Simulation summary

formula	symmetry	system	method	remark	result	measured
cubic ordered Si₀.₁₂₅Ge₀.₈₇₅	P4̄3m	-	DFT (PBEsol)	doubtful: the gap is so narrow that the bands may be crossed or inverted	calculated smallest direct gap 0.266 eV	-
trigonal K₁₄Co₂O₉	P3̄	-	DFT (r2SCAN)	-	largest spin moment on one atom 2.580 μB	-
B3 AlP	-	-	DFT (PBE)	-	hole mass (harmonic mean over directions) 0.347 m_e	-
monoclinic YScAlInN₄	Cm	uniaxial strain ∥ [001]: -2.4%	DFT (r2SCAN)	-	mean electron mass 0.46 m_e	-
InGaSSe	-	sheet	DFT (PBEsol)	doubtful	ionization energy 5.7 eV	-
trigonal Pb₃Ge₂Si	P3m1	pressurized to 1.5 GPa	DFT (PBE)	-	density of states within about 0.2 eV of the Fermi level 0.143 states/eV per atom	-
MoNb2N3	P4/mmm	-	DFT (r2SCAN)	-	volume 11 Å³/atom	-
tetragonal K₂SnCl₆	P4/mnc	(001)-plane biaxial strain: +1.2%	DFT (PBE)	-	lattice constant a 7.288 Å; lattice constant c 10.42 Å; density 2.457 g/cm³; mean distance to the nearest neighbour 2.663 Å; shortest distance from Sn to its first shell of neighbours 2.473 Å; longest distance from Sn to its first shell of neighbours 2.478 Å	unstrained K2SnCl6 (Fm-3m): density 2.7 g/cm³ (specific gravity); unstrained K2SnCl6 (P4/mnc): a = 7.058, c = 9.978 Å (diffraction)
monoclinic ZrNbMo₂N₄	P2/m	(001)-plane biaxial strain: +1.5%	DFT (LDA)	-	density of states within about 0.2 eV of the Fermi level 0.342 states/eV per atom	-
half-Heusler TiPtGe	F-43m	+1% biaxial strain in the (111) plane, other dimensions held	PET-MAD-S 1.6 (machine-learned potential)	-	lowest optical phonon at the zone centre (negative if imaginary) 199.6 cm⁻¹	-
LaNiO3	R-3c	-	AM05	-	density of states within about 0.2 eV of the Fermi level 0.455 states/eV per atom	-
monoclinic ordered Hg₀.₃₇₅Zn₀.₆₂₅Se	Pm	(001)-plane biaxial strain: +2%	Stillinger-Weber (force field)	-	energy relative to the unstrained cell 6.935 meV/atom; mean in-plane stress, positive in tension 2.229 GPa	-
orthorhombic ordered In₀.₅Ga₀.₅P₀.₅Sb₀.₅	Pmm2	+2% (001) biaxial strain, out-of-plane dimension fixed	B3PW91	doubtful: the run may have ended in a false, metastable or unconverged electronic or spin state	calculated smallest direct gap 0.405 eV	-
BiSb₃Se₂Te₄	-	2D form, -0.8% in-plane uniaxial strain perpendicular to the shortest lattice vector	r²SCAN+rVV10	-	electron affinity 4.2 eV	-
tetragonal ZnZr₂	I4/mmm	-	DFT (LDA)	doubtful	mean Fermi velocity 3.656 10⁵ m/s	-
tetragonal ordered AlAs₀.₂₅Sb₀.₇₅	I4̄2m	(001)-plane biaxial strain: -2.4%	DFT (PBEsol)	-	volume 27 Å³/atom	-